Calculated properties

At the vdW-DF3-opt2 level, tetragonal WO₃ [#129] shows a cell volume per atom of 14.0 Å³/atom. Experiment gives it a volume of 13.83 Å³/atom (diffraction).